DFT results

At the GGA-PBEsol level, Pt3CuAl3 (R3m) shows an average volume per atom of 14.5 Å3/atom.
In the lab, GaN (P63mc) shows a volume of 11.52 Å³/atom (diffraction). According to LDA, GaN (P6_3/mmc) has an average volume per atom of 15.3 Å3/atom.
At the LDA level, Cu3MoSe4 (P-43m) shows an average volume per atom of 20.4 Å3/atom.
Experiment gives C4H12I4N2 (P-1) at ambient pressure a volume of 14.31 Å³/atom (85 K, diffraction). According to HSE, C4H12I4N2 (P-1) (external pressure of 1.5 GPa) has an average volume per atom of 13.8 Å3/atom.